{"formula": "MgIr4Sn6", "sg": "I-42m", "xc": "r2SCAN", "calculated band gap E_g [eV]": 0.0}
{"formula": "Bi2TeSe2", "sg": "Immm", "xc": "HSE06", "calculated band gap E_g [eV]": 0.7, "observed": "Bi2TeSe2 (alloy, R-3m): band gap 0.25 eV (ARPES at 10-80 K)"}
{"formula": "C10H28Cl2N2O2S2", "sg": "P-1", "xc": "HSE06", "calculated band gap E_g [eV]": 6.1}
{"formula": "Ca8Bi3Sb3", "sg": "C2, no. 5", "xc": "HSE06", "calculated band gap E_g [eV]": 0.0}